Zr$_{11}$VO$_{24}$ (space group Pmm2, no. 25) was studied in DFT (PBE), where its maximum local spin moment equals 0.731 μ_B.
Within PBE+U, Rb$_{4}$Co$_{3}$ZnF$_{12}$ (space group Cmmm, no. 65) is found to have a maximum local spin moment of 2.790 μ_B.
Within DFT (PBE), Hf$_{2}$ZrVO$_{8}$ (space group Pmm2, no. 25) (at the lattice parameters of Hf$_{2}$ZrNbO$_{8}$) is found to have a maximum local spin moment of 0.918 μ_B.
Within DFT (r2SCAN), WV$_{2}$O$_{6}$ (space group P4$_{2}$/mnm, no. 136) is found to have a maximum local spin moment of 1.840 μ_B. In experiments on WV2O6 (P42/mnm), the ordered moment is 0.9 μB (for V, neutron powder diffraction).
Within DFT (PBEsol), lithium iron(III) oxide (space group I4$_{1}$/amd, no. 141) (remark: doubtful) is found to have a maximum local spin moment of 3.527 μ_B. In experiments on LiFeO2 (tetragonal, I41/amd), the ordered moment is 4.5 μB (for Fe, 77 K).
Cs$_{4}$MnCu$_{3}$F$_{12}$ (space group Im$\bar{3}$m, no. 229) was studied in DFT (r2SCAN), where its maximum local spin moment equals 4.350 μ_B.
Within hybrid DFT (HSE06), WVSe$_{4}$ (space group P$\bar{6}$m2, no. 187) is found to have a maximum local spin moment of 1.159 μ_B.
GaCoLiF6 (space group P321, no. 150) was studied in PBE+U, where its maximum local spin moment equals 2.810 μ_B.
Ca$_{4}$ZrCr$_{3}$O$_{12}$ (space group Cmmm, no. 65) was studied in DFT (r2SCAN), where its maximum local spin moment equals 2.060 μ_B.
Within DFT (PBE), V$_{5}$Fe$_{5}$Si$_{6}$ (space group Amm2, no. 38) is found to have a maximum local spin moment of 1.280 μ_B.
CdMn$_{3}$Se$_{4}$ (space group P3m1, no. 156) ((0001)-plane biaxial strain: +0.8%) was studied in DFT (PBE), where its maximum local spin moment equals 4.292 μ_B, its E$_{strain}$ equals 0.766 meV per atom and its mean in-plane normal stress in the tension-positive convention equals 0.599 GPa.
Within PBE+U, Fe$_{3}$TeO$_{6}$ (space group R3, no. 146) (ε_[0001] = +1.5%, uniaxial) is found to have a maximum local spin moment of 4.109 μ_B.
Within DFT (r2SCAN), V$_{4}$InO$_{10}$ (space group C2/m, no. 12) is found to have a maximum local spin moment of 0.440 μ_B.
nickel phosphorus trisulfide (space group C2/m, no. 12) ((001)-plane biaxial strain: -0.75%) was studied in DFT (LDA), where its maximum local spin moment equals 1.024 μ_B. In experiments on unstrained NiPS3 (monoclinic layered honeycomb, C2/m), the ordered moment is 1.05 μB (for Ni, quoted from earlier experiment).
Mn$_{2}$Sb$_{2}$Te$_{5}$ (space group P$\bar{3}$m1, no. 164) (ferromagnetic order) was studied in DFT (r2SCAN), where its maximum local spin moment equals 4.387 μ_B.
Within DFT (PBE), Ni$_{6}$MnO$_{8}$ (space group R$\bar{3}$m, no. 166) is found to have a maximum local spin moment of 1.320 μ_B.
Within DFT (PBE), ilmenite-type MnSnO3 (space group R-3) is found to have a maximum local spin moment of 4.520 μ_B.
Within PBE+U, Ti$_{2}$TaVO$_{8}$ (space group Cmm2, no. 35) is found to have a maximum local spin moment of 1.778 μ_B.
Zr6Mn7Ga8Ge8 (space group I4/mmm) was studied in DFT (PBE), where its maximum local spin moment equals 3.060 μ_B.
Within DFT (LDA), manganese(II) oxide (space group I$\bar{4}$m2, no. 119) ((001) biaxial strain, ε$_{∥}$ = +1.5%, ε$_{⊥}$ = 0) is found to have a maximum local spin moment of 3.389 μ_B, an E$_{strain}$ of 4.879 meV per atom and a mean in-plane normal stress in the tension-positive convention of 4.500 GPa. In the lab, unstrained MnO (Fm-3m) shows an ordered moment of 4.58 μB (for Mn).
Sr$_{2}$MnB$_{6}$O$_{12}$ (space group R$\bar{3}$, no. 148) was studied in PBE+U, where its maximum local spin moment equals 4.650 μ_B.
A sheet of LiFeI$_{4}$ was studied in MS2, where its maximum local spin moment equals 2.929 μ_B.
BiMn$_{2}$SbO$_{6}$ (space group R3, no. 146) was studied in RPBE, where its maximum local spin moment equals 3.357 μ_B.
VFe$_{2}$PtSb$_{8}$ (space group P2/m, no. 10) was studied in DFT (PBE), where its maximum local spin moment equals 1.920 μ_B.
Within DFT (PBE), LaCo$_{3}$NiB (space group P6/mmm, no. 191) is found to have a maximum local spin moment of 0.650 μ_B.
SrMnO3 (space group Pm-3m) (on the lattice of SrVO3) was studied in BLYP, where its maximum local spin moment equals 2.481 μ_B. Measurements on unstrained SrMnO3 (cubic, Pm-3m) find an ordered moment of 2.6 μB (for Mn, 77 K).
V$_{8}$Mn$_{2}$O$_{15}$F$_{5}$ (space group Amm2, no. 38) was studied in PBE+U, where its maximum local spin moment equals 4.280 μ_B.
Within PBE0, CaFeOS (space group Cmc2$_{1}$, no. 36) (2 GPa) is found to have a maximum local spin moment of 3.420 μ_B.
Within LDA (VWN), Co$_{3}$Te$_{4}$ (space group Fd$\bar{3}$m, no. 227) is found to have a maximum local spin moment of 0.000 μ_B.
Within DFT (LDA), Sr$_{2}$MnO$_{3}$Cl (space group P4/nmm, no. 129) (AFM, alternating (100) planes) is found to have a maximum local spin moment of 3.331 μ_B and a ΔE vs. FM start of 8.28 meV per Mn atom.
Within optB86b-vdW, silver chromite (space group C2/m, no. 12) is found to have a maximum local spin moment of 2.730 μ_B.
Cu2CoSnS4 (space group Fmm2) was studied in HSEsol, where its maximum local spin moment equals 2.387 μ_B.